Formula	Symmetry	Case	Functional	Remark	Result	experimental value
SrZnCl4	I41/a	ion: Mn2+	a hybrid's calculation of manganese's light (HSE06 ΔSCF on r2SCAN+U's structure, scaled to measurement)	-	Mn²⁺ emission energy 2.30 eV	-
orthorhombic GaTh2LaAs2	Imm2	-	r2SCAN	-	energy above the lowest-energy combination of other phases 92 meV per atom; electronic DOS g(EF) 0.34 per eV per atom	-
rhombohedral MoS2	-	-	r2SCAN+rVV10	-	magnetic moment 0.0 μ_B/atom	-
tetragonal Ir12Lu11Sr	P4/mmm	-	r2SCAN	-	density 15.83 g cm⁻³; energy above the lowest-energy combination of other phases 36 meV per atom; cohesive energy 6.54 eV atom⁻¹; electronic DOS g(EF) 0.33 per eV per atom	-
MgO: MgO with 2 B and 1 C added, and 1 Mg removed, in charge state −2, structure 1a406a	-	-	PBEsol	-	energy relative to the initial configuration -5.66 eV	-
orthorhombic BiYCl6	Fdd2	-	HSE06	-	calculated minimum vertical gap between the valence and conduction bands 5.16 eV	-
hexagonal Li2NaAs	P6_3/mmc	-	HSE06	-	calculated bandgap energy 1.8 eV	-
tetragonal AuYTe2	P-42_1m	-	r2SCAN+rVV10	-	density 7.91 g cm⁻³; cohesive energy 4.28 eV atom⁻¹	-
orthorhombic Ga3Ni2Ac	Cmcm	(100) slab	RPBE	-	RPBE dissociative adsorption energy of CH4 (adjacent fragments) 0.50 eV	-
zinc-doped GaSb with a dopant concentration of 10^18.82 cm⁻³, grown at 400 °C and anion share 0.7	-	-	HSE (33% exact exchange) defect energies in mass action	an upper limit	log₁₀ of the charge carried by compensating defects in e per cm³ 12	-
NaCl-type YSb	-	-	r2SCAN	-	density 5.85 g cm⁻³; energy above the lowest-energy combination of other phases -307 meV per atom; cohesive energy 4.73 eV atom⁻¹; electronic DOS g(EF) 0.11 per eV per atom	density = 5.97 g/cm³ (298 K), cohesive energy = 4.72 eV per atom (heats of formation)
ZrTiC	F-43m	-	r2SCAN	-	cell volume per atom 16 A^3/atom	-